According to r2SCAN+rVV10, Tl3CrS4 [I-43m] has an atomic volume of 25.7 Å3/atom.

At the r2SCAN meta-GGA level, LaYAu2Ge2 [P-6m2] shows an atomic volume of 22.4 Å3/atom.

According to DFT (PBE), Rh2HfSn [Fm-3m] has a ΔEf of -0.74 eV atom⁻¹.

According to r2SCAN+rVV10, VNi2Sb3 [Cmcm] has an energy gain of the FM state over the most stable alternative spin configuration of -229 meV per magnetic atom.

At the r2SCAN+U level, AgNi3O4 [Cmmm] shows a ΔEf of -0.89 eV atom⁻¹.

According to r2SCAN meta-GGA, Mn3Fe5As4 [Pm] has a magnetization M of 0.10 μB/atom.

According to r2SCAN meta-GGA, Cr3SbS6 [R3] has an atomic volume of 19.0 Å3/atom.

At the HSEsol level, RbBiHf2O6 [Amm2] shows an atomic volume of 14.0 Å3/atom.

According to r2SCAN meta-GGA, Rb3PdF5 [P4/mbm] has a theoretical density of 4.31 g/cm^3, an energy above the lowest-energy combination of other phases of 8 meV per atom and a cohesive energy per atom of 3.67 eV atom⁻¹.

At the r2SCAN+U level, Li2MgMnF6 [R3] shows an elastic shear modulus of 38.7 GPa and a tensile modulus of 99 GPa.

According to r2SCAN+U, PdCrCl6 [P2/c] has a ΔEf of -0.99 eV atom⁻¹.

According to optB86b-vdW, PdSe6Br2 [P-1] (remark: the crystal is unstable) has an energy required to release solid Br of -0.05 eV per Br atom.

According to r2SCAN+rVV10, Na3AgAu2Bi2 [C2/m] has a K0 of 33 GPa.

According to DFT (r2SCAN), Rb2CaFeF6 [Immm] (start: r²SCAN) has a band gap of the r2SCAN starting point for G0W0 of 1.15 eV.

According to r2SCAN+rVV10, Cs2CuVS4 [C2/c] has an atomic volume of 27.9 Å3/atom.

According to r2SCAN+U, NaMnAsO4 [Pc] has a largest site-resolved magnetic moment of 4.08 Bohr magnetons, a saturation magnetization of 0.00 T and an energy gain of the FM state over the most stable alternative spin configuration of -1 meV per magnetic atom.

According to r2SCAN meta-GGA, trinickel diselenide [Ia-3d] has an atomic volume of 15.2 Å3/atom. Experiment gives Ni3Se2 (R32) a volume of 15.22 Å³/atom (diffraction).

At the DFT (PBE) level, LuCu3S3 [C2/m] shows a magnetization M of 0.00 μB/atom.

According to r2SCAN+rVV10, CsAgF5 [P2_1] has a magnetization M of 0.00 μB/atom.

At the r2SCAN meta-GGA level, KAu3Cd2 [P6/mmm] shows an atomic volume of 23.0 Å3/atom.

According to r2SCAN meta-GGA, HoO(OH) [R3m] has a ΔEf of -2.81 eV atom⁻¹.

At the r2SCAN meta-GGA level, Ba3CaRu2O9 [P6_3/mmc] shows a ΔEf of -2.38 eV atom⁻¹.

At the r2SCAN meta-GGA level, NaLi2Zn3P3 [R3m] shows a ΔEf of -0.54 eV atom⁻¹.

According to r2SCAN+U, NiMn(HF2)2F2 [P2_1/c] has an elastic shear modulus of 22.1 GPa and a tensile modulus of 50 GPa.

According to r2SCAN meta-GGA, SrBCBr [Cmce] has an elastic shear modulus of 32 GPa and a tensile modulus of 78 GPa.

According to r2SCAN meta-GGA, K3SbO4 [P2/c] has a magnetization M of 0.00 μB/atom.

According to r2SCAN meta-GGA, PdInSn2 [Cmce] has a magnetization M of 0.00 μB/atom.

According to r2SCAN meta-GGA, strontium orthoplumbate [Pbam] has a ΔEf of -2.27 eV atom⁻¹. As measured, it has a formation enthalpy of -1565 kJ/mol (powder, 298.15 K, isoperibol solution calorimetry in 6M HCl).

At the r2SCAN meta-GGA level, Cs2CuF4 [Cmce] shows a theoretical density of 4.92 g/cm^3, an energy above the lowest-energy combination of other phases of -39 meV per atom and a cohesive energy per atom of 3.80 eV atom⁻¹.

According to HSE06 with spin-orbit coupling, HfZrI6 [P31m] has a theoretical energy band gap of 0.66 eV.

According to r2SCAN+rVV10, TlBiCdTe3 [R3m] has a ΔEf of -0.37 eV atom⁻¹.

According to r2SCAN meta-GGA, elpasolite Cs2NaLaF6 [Fm-3m] has a K0 of 35 GPa.